DFT results

1. BAl2N3 (Cc), (100) in-plane biaxial strain of +2%: vdW-DF-cx calculated band-gap energy 2.88 eV
2. MgAg2SiS4 (I-42m), under 2 GPa: r2SCAN volume 21.1 A^3/atom
3. Mg2AsPS6 (R3): r2SCAN+D3(BJ) mh* (harmonic average over directions) 1.082 m_e, Voigt–Reuss–Hill shear modulus 20.77 GPa, Young's modulus (Voigt–Reuss–Hill average) 51.07 GPa, single-crystal elastic constant C11 112.7 GPa, single-crystal elastic constant C12 26.78 GPa
4. CaTe (P63/mmc): HSE06 calculated band-gap energy 2.82 eV; vs measured: CaTe (Fm-3m): optical gap = 4.1 eV
5. Ra4TeSeF4 (Cmmm): PBEsol Voigt–Reuss–Hill shear modulus 18.60 GPa, Young's modulus (Voigt–Reuss–Hill average) 48.53 GPa, Γ-point frequency of the computational cell's topmost phonon branch 272.0 cm-1, ΔH_mix relative to Ra2TeF2 (I4/mmm) and Ra2SeF2 (I4/mmm) 9.063 meV atom⁻¹, Poisson's ratio from the Hill-averaged bulk and shear moduli 0.305, polycrystalline longitudinal elastic wave velocity vl 3.007 km/s
6. AcCuOTe (P4/nmm), -1% biaxial strain in the (001) plane: PBEsol (remark: doubtful) εs 17.6
7. GaBAs2 (P-4m2), under 6 GPa: r2SCAN+D3(BJ) calculated band-gap energy 0.69 eV
8. hcp Ni (P63/mmc): r2SCAN+rVV10 magnetic moment per atom 0.68 Bohr magnetons per atom; vs measured: Ni (Fm-3m): saturation moment per atom = 0.6 μB (bulk)